Task: estimate the PET-OMAD-S (machine-learned potential) result for Ag8CuNi in Cmmm (biaxially strained by -3% in the (001) plane) (remark: without LO-TO splitting).
Answer: highest zone-center phonon frequency 223 cm⁻¹

Q: What does HSE06 give for Cs2Li4PSb in Pmm2 (remark: without LO-TO splitting)?
A: The highest zone-center phonon frequency is 456 cm⁻¹.

Q: What does r2SCAN give for Ti3AuN in Pm-3m (+2% biaxial strain in the (001) plane) (remark: without LO-TO splitting)?
A: The highest zone-center phonon frequency is 680 cm⁻¹.

Q: What does PET-OMat-S (machine-learned potential) give for Ag2CuAl3 in Pm (remark: without LO-TO splitting)?
A: The highest zone-center phonon frequency is 335 cm⁻¹.

Task: estimate the LDA result for BN in Fmm2 (+6.75% shear strain between [001] and [100]) (remark: without LO-TO splitting).
Answer: highest zone-center phonon frequency 1415 cm⁻¹
In experiments on unstrained BN (hexagonal, AA' stacking, P63/mmc), the highest zone-centre phonon is 1366 cm⁻¹ (Raman spectroscopy).

Task: estimate the LDA result for Li2InI3 in P-4m2 (pressure: 4 GPa) (remark: without LO-TO splitting).
Answer: highest zone-center phonon frequency 452 cm⁻¹

Q: What does rigid-ion Morse (force field) give for CaAl2TiO6 in R-3 (remark: without LO-TO splitting)?
A: The highest zone-center phonon frequency is 805 cm⁻¹.

Q: What does r2SCAN give for MgLaAg2Zn2 in P-3m1 (remark: without LO-TO splitting)?
A: The highest zone-center phonon frequency is 207 cm⁻¹.

Q: What does HSE06+D3(BJ) give for Sr2SnI6 in C2/m (+3% biaxial strain in the (001) plane, other dimensions held) (remark: without LO-TO splitting)?
A: The highest zone-center phonon frequency is 143 cm⁻¹.

Q: What does PBEsol give for Al6PAs3Sb2 in P3m1 (remark: without LO-TO splitting)?
A: The highest zone-center phonon frequency is 428 cm⁻¹.

Q: What does PBEsol give for RbSnP in R3m (remark: without LO-TO splitting)?
A: The highest zone-center phonon frequency is 298 cm⁻¹.

Task: estimate the PET-OMAD-S (machine-learned potential) result for ordered Ge0.4Sn0.6 in R3m (biaxially strained by +3% in the (0001) plane) (remark: without LO-TO splitting).
Answer: highest zone-center phonon frequency 213 cm⁻¹

Task: estimate the PBEsol result for rutile GeO2 (+2% strain along the [110] axis, no transverse cell relaxation) (remark: without LO-TO splitting).
Answer: highest zone-center phonon frequency 797 cm⁻¹
As measured, unstrained GeO2 (rutile-type, P42/mnm) has a highest zone-centre phonon of 873 cm⁻¹ (300 K, micro-Raman spectroscopy).

Q: What does PET-OMAD-S (machine-learned potential) give for Mg2ScSn in P4/mmm (pressure: 6 GPa) (remark: without LO-TO splitting)?
A: The highest zone-center phonon frequency is 303 cm⁻¹.

Task: estimate the HSE06 result for SrGeF6 in Fm-3m (remark: without LO-TO splitting).
Answer: highest zone-center phonon frequency 660 cm⁻¹

Q: What does LDA give for Pb2MgSnSe4 in P2/m (+2.25% uniaxial strain along [010]) (remark: without LO-TO splitting)?
A: The highest zone-center phonon frequency is 189 cm⁻¹.

Task: estimate the rVV10 result for Hf2TaSe3Te3 in P3m1 (biaxially strained by -4.5% in the (0001) plane, cell otherwise fixed) (remark: without LO-TO splitting).
Answer: highest zone-center phonon frequency 236 cm⁻¹

Q: What does r2SCAN give for MgHfZn in P4/nmm (remark: without LO-TO splitting)?
A: The highest zone-center phonon frequency is 267 cm⁻¹.

Task: estimate the PBEsol result for Cu4ZrS4 in I-42m (biaxially strained by -1.6% in the (110) plane) (remark: without LO-TO splitting).
Answer: highest zone-center phonon frequency 460 cm⁻¹

Task: estimate the PBEsol result for NaHS in P21/m (lattice fixed to that of NaHSe) (remark: without LO-TO splitting).
Answer: highest zone-center phonon frequency 2522 cm⁻¹

Task: estimate the PBEsol result for Rb2CuAuC4 in Pmmm (pressure: 0.5 GPa) (remark: without LO-TO splitting).
Answer: highest zone-center phonon frequency 2005 cm⁻¹

Task: estimate the r2SCAN result for AgCuV2O4 in P-6m2 (remark: doubtful; without LO-TO splitting).
Answer: highest zone-center phonon frequency 695 cm⁻¹

Q: What does MACE-MPA-0 (machine-learned potential) give for YCuZn in C2/m (remark: without LO-TO splitting)?
A: The highest zone-center phonon frequency is 177 cm⁻¹.

Q: What does PBEsol give for Cd3Hg3S2Se4 in P-3m1 (lattice fixed to that of Cd3Sn3S2Se4) (remark: without LO-TO splitting)?
A: The highest zone-center phonon frequency is 215 cm⁻¹.

Q: What does HSE06 give for Nb2Pt in I4/mcm (-1.6% biaxial strain in the (001) plane) (remark: without LO-TO splitting)?
A: The highest zone-center phonon frequency is 272 cm⁻¹.

Q: What does rVV10 give for Sr2GaAl in R3m (remark: doubtful: differences from other cells or methods may come from unequal k-meshes, smearings or other settings; without LO-TO splitting)?
A: The highest zone-center phonon frequency is 301 cm⁻¹.

Q: What does HSE06 give for Ti4InSiN2 in P-6m2 (remark: without LO-TO splitting)?
A: The highest zone-center phonon frequency is 602 cm⁻¹.

Task: estimate the PET-MAD-S 1.6 (machine-learned potential) result for Sr3NF3 in P21/m (lattice fixed to that of Ba3NF3) (remark: without LO-TO splitting).
Answer: highest zone-center phonon frequency 385 cm⁻¹

Q: What does r2SCAN give for ordered AlSi0.25Ge0.75P in Cm (biaxially strained by +2% in the (001) plane, cell otherwise fixed) (remark: without LO-TO splitting)?
A: The highest zone-center phonon frequency is 419 cm⁻¹.

Task: estimate the HSE06 result for Ag2Cu2InSn in I4mm (lattice fixed to that of Pd2Cu2InSn) (remark: without LO-TO splitting).
Answer: highest zone-center phonon frequency 216 cm⁻¹

Q: What does SevenNet-0 (machine-learned potential) give for La2Ag2Al in Immm (remark: without LO-TO splitting)?
A: The highest zone-center phonon frequency is 194 cm⁻¹.

Q: What does r2SCAN give for La3Y3Zn3AlSn2 in Imm2 (remark: without LO-TO splitting)?
A: The highest zone-center phonon frequency is 232 cm⁻¹.